γ-LiFeO₂; r2SCAN; net magnetic moment μ 0.0 Bohr magnetons per atom
tetragonal MgAg₇ (space group #123); PBEsol; bulk resistivity at room temperature 3 micro-ohm cm
orthorhombic BeBrCl (space group #65); r2SCAN+rVV10; static εr 4
hexagonal TaS (space group #187); r2SCAN with spin-orbit coupling; average spin splitting at the Fermi level (r2SCAN) 161 meV
tetragonal LiNi₂FeO₄ (space group #139); r2SCANh; calculated bandgap energy 2.9 eV
cubic LiMgNiGe (space group #216); r2SCAN; calculated density 5.08 g/cm^3; energy relative to the most stable decomposition products 52 meV/atom; crystal binding energy relative to isolated atoms 3.28 eV atom⁻¹; electronic density of states at the Fermi level N(EF) 0.33 per eV per atom
FeRuP4 (space group P21/c); HSE06; calculated direct gap Eg^dir 1.75 eV
L12 FePd₃; r2SCAN; formation energy per atom -0.2 eV atom⁻¹ [measured: formation enthalpy = -63.99 kJ/mol (high-temperature direct synthesis calorimetry)]
monoclinic CaCu₂As₂ (space group #12); r2SCAN; V/N 18 Å³ per atom
triclinic Mg₅ScAl₇Si₅N₁₈ (space group #1); r2SCAN; highest piezoelectric coupling k² for thickness-shear vibration 11.6 %; maximum effective transverse piezoelectric coefficient e31,f 1.50 C m⁻²; max. harvester FoM e31,f²/ε 20.4 GPa
YSnAs2 (space group P4/mmm); r2SCAN+rVV10; V/N 24 Å³ per atom
CdGaSbS4 (space group I-4); r2SCAN+rVV10; V/N 23 Å³ per atom
ZrSnS3 (space group Pnma); G0W0@r2SCAN (with r2SCAN's spin-orbit coupling added); calculated smallest direct gap from G0W0 with spin-orbit coupling 1.80 eV; calculated offset of the smallest direct gap above the band gap in G0W0 with SOC 0.00 eV
monoclinic RbGeCl₃ (space group #11); G0W0 with the Bethe-Salpeter equation (from r2SCAN); calculated G0W0+BSE optical gap 4.99 eV; lowest direct exciton energy (G0W0+BSE) 5.00 eV; calculated exciton binding energy included in the optical gap 1.13 eV [measured: optical gap = 3.9 eV (powder, UV-visible absorption edge)]
tetragonal SrThSb (space group #139); r2SCAN+rVV10; net magnetic moment μ 0.0 Bohr magnetons per atom
orthorhombic CaIrB (space group #64); r2SCAN; formation energy per atom -0.6 eV atom⁻¹